LaIn₄AgS₈ (space group R3m, #160) by LC-ωPBE -> calculated band-gap energy 5.9 eV
Co₅In (space group P6̄2m, #189) by r²SCAN (remark: doubtful: the result may have an error that comes from the set-up or the analysis; without LO-TO splitting) -> ω_max(Γ) 272 cm⁻¹
Al₇NP₆ (space group I4̄m2, #119), lattice parameters set to Ga₇NP₆ values by PBEsol (remark: without LO-TO splitting) -> ω_max(Γ) 521 cm⁻¹
Sr₅EuMg₂Ag₄ (space group I4/mmm, #139) by PBEsol -> D_calc 4.937 g/cm³, average nearest-neighbor distance 3.345 Å, a-axis lattice constant 5.457 Å, cell length c 24.18 Å, average distance from the Eu site to its 14 nearest neighbors 3.508 Å
ordered NiGa₀.₅Al₀.₅ (space group Fm3̄m, #225) by r²SCAN -> D_calc 7.531 g/cm³, average nearest-neighbor distance 2.484 Å, a-axis lattice constant 5.737 Å, average distance from the Ni site to its 8 nearest neighbors 2.484 Å
HfNb₅N₆ (space group P6̄m2, #187) by PBEsol -> ρ(300 K) 24 μΩ cm
Cs₂RbBr₃F₆ (space group C2/m, #12) by r²SCAN -> ΔEf -1.9 eV/atom
NaCu₄P₃ (space group R3̄m, #166) by r²SCAN -> DOS within ~0.2 eV of EF 0.428 states/eV per atom
In₂LuAlS₆ (space group R3, #146) by PBEsol -> stiffness matrix element C13 58.03 GPa, stiffness matrix element C33 125.2 GPa, stiffness matrix element C44 34.38 GPa, ν_VRH 0.325, polycrystalline longitudinal elastic wave velocity vl 5.113 km/s, polycrystalline transverse sound velocity 2.605 km/s
TaMo₃ (space group Immm, #71), under +1.5% shear between [010] and [001] by PBEsol (remark: without LO-TO splitting) -> ω_max(Γ) 262 cm⁻¹
SrSi4O9 (space group C2) by r²SCAN -> average distance from the Sr site to its 7 nearest neighbors 2.586 Å
ScTi₂N₃ (space group P3̄m1, #164) by r²SCAN -> mean atomic volume 10 Å³/atom
PdSn (space group P6₃/mmc, #194) by PBEsol -> mean atomic volume 20 Å³/atom [measured: PdSn (Pnma): volume 18.74 Å³/atom (diffraction)]
Rb4PI (space group R-3m) by r²SCAN -> ΔEf -0.8 eV/atom
RuSi (ruthenium monosilicide) (space group Pnma, #62) by HSEsol -> DOS within ~0.4 eV of EF 0.446 states/eV per atom
Ti₄AsInN₂ (space group P6̄m2, #187), lattice parameters set to Ti₄AuInN₂ values by r²SCAN -> DOS within ~0.2 eV of EF 0.585 states/eV per atom
ordered MgS₀.₇₅Te₀.₂₅ (space group Cm, #8) by r²SCAN -> conduction-band effective mass 0.28 m_e
In₅AlSb₄As₂ (space group P3m1, #156) by PET-MAD-S 1.6 (machine-learned potential) -> ΔEf -0.2 eV/atom
TaCu6Al (space group P4/mmm) by PBEsol -> D_calc 9.700 g/cm³, average nearest-neighbor distance 2.546 Å, a-axis lattice constant 3.877 Å, cell length c 6.712 Å, average distance from the Cu site to its 12 nearest neighbors 2.623 Å
ScCuHfS₄ (space group Imma, #74) by r²SCAN -> mean atomic volume 20 Å³/atom
TiTa₂W₃ (space group P4/mmm, #123) by PBEsol -> min. optical phonon freq. at Γ (imag. as negative) 65.15 cm⁻¹, basal-plane resistivity due to electron-phonon scattering at 300 K 10.66 μΩ cm, phonon resistivity ρph parallel to c at T = 300 K 12.89 μΩ cm, λep 0.632, 300 K electron mean free path 5.788 nm
Al2Se2S (space group Cm) by HSE06+D3(BJ) -> mean atomic volume 21 Å³/atom
LuVO4 (space group P2/c) by PBEsol -> a-axis lattice constant 4.852 Å, b-axis lattice constant 5.273 Å, cell length c 5.102 Å, D_calc 7.431 g/cm³, average nearest-neighbor distance 1.844 Å, conventional-cell β 96.95 ° [measured: LuVO4 (zircon-type, I41/amd): density 6.266 g/cm³ (single crystal, 296 K, X-ray density, single-crystal X-ray diffraction)]
Li2CdSiSe4 (space group I-4) by vdW-DF-cx -> mean atomic volume 24 Å³/atom